ordered Hf₀.₅Zr₀.₅O₂ (space group P4/mmm) | PBEsol | calculated band gap: 3.33 eV
tetragonal PbTiO₃ | MACE-MPA-0 (machine-learned potential) | volume: 14.4 Å³/atom [expt.: volume 12.62 Å³/atom (298 K, diffraction)]
WMoSe2Te2 (space group P3m1), +2% biaxial strain in the (0001) plane, other dimensions held | MS2 | hole mass (harmonic mean over directions): 0.974 m_e
TiNiAl (space group P3m1) | MACE-MPA-0 (machine-learned potential) | lowest optical phonon at the zone centre (negative if imaginary): 81.52 cm⁻¹